{"formula": "dhcp Mg", "case": "initial symmetry P63/mmc", "xc": "revPBE", "remark": "doubtful", "density of states within about 0.2 eV of the Fermi level [states/eV per atom]": 0.460, "mean Fermi velocity [10⁵ m/s]": 8.730}
{"formula": "SnZnO3", "sg": "C2/m", "xc": "DFT-PBE", "lattice constant a [Å]": 13.04, "lattice constant b [Å]": 3.276, "lattice constant c [Å]": 6.174, "density [g/cm³]": 6.027, "mean distance to the nearest neighbour [Å]": 1.988, "β of the conventional cell [°]": 104.2}
{"formula": "BiGa2AlN4", "sg": "Pm", "xc": "PET-OMAD-S+D3(BJ) (machine-learned potential)", "lowest optical phonon at the zone centre (negative if imaginary) [cm⁻¹]": 84.33}
{"formula": "MnTiCa2O6", "sg": "P4/mmm", "xc": "HSE03", "remark": "not the ground state", "largest spin moment on one atom [μB]": 2.458}
{"formula": "GeSb2S4", "sg": "R3m", "case": "+4.5% [11-20] uniaxial strain", "xc": "rev-vdW-DF2", "mean transverse strain [%]": -1.516}
{"formula": "Al2GaInO6", "sg": "Cm", "case": "(010) in-plane biaxial strain of -2%", "xc": "SevenNet-0 (machine-learned potential)", "energy relative to the unstrained cell [meV/atom]": 8.051, "mean in-plane stress, positive in tension [GPa]": -5.782}
{"formula": "Ta2LuScO8", "sg": "P2", "case": "-1.5% [001] uniaxial strain", "xc": "DFT-PBE", "energy relative to the unstrained cell [meV/atom]": 1.835, "uniaxial stress, positive in tension [GPa]": -2.973}
{"formula": "NbHfN2", "sg": "Cm", "case": "(001) in-plane biaxial strain of +2%", "xc": "DFT-PBEsol", "volume [Å³/atom]": 11}
{"formula": "IrZrSi", "sg": "Pnma", "xc": "DFT-PBEsol", "volume [Å³/atom]": 16}
{"formula": "HfAl2SnO6", "sg": "P4/mmm", "case": "P = 2 GPa", "xc": "AM05", "computed smallest direct gap [eV]": 2.180}
{"formula": "SnSSe", "case": "2D form", "xc": "DFT-r2SCAN", "energy of formation [eV/atom]": -0.4}
{"formula": "AlIn2NSb2", "sg": "I-4m2", "case": "(001) in-plane biaxial strain of -2%", "xc": "DFT-PBEsol", "density of states within about 0.2 eV of the Fermi level [states/eV per atom]": 0.331, "mean in-plane stress, positive in tension [GPa]": -0.657}
{"formula": "CoAuAg2", "sg": "Pmm2", "case": "spins alternating (100) planes", "xc": "DFT-PBEsol", "volume [Å³/atom]": 15}
{"formula": "stishovite (SiO2)", "sg": "P4_2/mnm", "measured": "formation enthalpy = -874.4 kJ/mol, or -3.0207 eV/atom (stishovite, 298 K)", "xc": "DFT-r2SCAN", "remark": "doubtful: it includes the strain energy of another functional's geometry", "energy of formation [eV/atom]": -2.9}
{"formula": "VK2S2O7", "sg": "P2_12_12", "xc": "PBE+U", "volume [Å³/atom]": 17}
{"formula": "Pb2Cs2Cl3Br3", "sg": "P-4m2", "measured": "CsPbBr1.5Cl1.5 (alloy, Pnma): band gap = 2.72 eV", "xc": "DFT-HSE06", "computed smallest direct gap [eV]": 2.367}
{"formula": "ZrHf2Se3Te3", "sg": "P3m1", "xc": "PBE+D3(BJ)", "density of states within about 0.2 eV of the Fermi level [states/eV per atom]": 0.238, "shear modulus (Hill average) [GPa]": 23.58, "Young's modulus (Hill average) [GPa]": 56.55, "elastic constant C11 [GPa]": 84.05, "elastic constant C12 [GPa]": 14.73, "elastic constant C13 [GPa]": 11.41}
{"formula": "ZrHf3O8", "sg": "P-42m", "case": "+2% [001] uniaxial strain", "xc": "DFT-PBEsol", "volume [Å³/atom]": 11}
{"formula": "zinc-blende InAs", "sg": "F-43m", "case": "(001) in-plane biaxial strain of -2.4%", "measured": "unstrained InAs (F-43m): density = 5.66 g/cm³ (given as specific gravity)", "xc": "DFT-PBE", "density [g/cm³]": 5.443, "mean distance to the nearest neighbour [Å]": 2.660, "shortest distance from As to its first shell of neighbours [Å]": 2.660, "longest distance from As to its first shell of neighbours [Å]": 2.660, "strain normal to the (001) plane [%]": 2.498}
{"formula": "Cd8SSe7", "sg": "Pm", "xc": "DFT-PBEsol", "hole mass (harmonic mean over directions) [m_e]": 0.179}
{"formula": "brucite-type H2CdO2", "measured": "H2CdO2 (P-3m1): band gap = 4.45 eV (nanostructure, 40 nm, optical absorption)", "xc": "HSE06@PBE", "computed band gap [eV]": 3.2}
{"formula": "Ta3HfO8", "sg": "Cmmm", "xc": "DFT-r2SCAN", "remark": "doubtful", "density of states within about 0.4 eV of the Fermi level [states/eV per atom]": 0.806}
{"formula": "Ti2ZrPb3O9", "sg": "P4mm", "xc": "B3LYP", "computed smallest direct gap [eV]": 4.436}
{"formula": "Ga2Ti2Ca", "sg": "P4/nmm", "case": "using the CaTi2Pb2 cell parameters", "xc": "DFT-PBEsol", "mean distance to the nearest neighbour [Å]": 2.914, "mean distance from the Ga site to its first shell of neighbours [Å]": 2.919}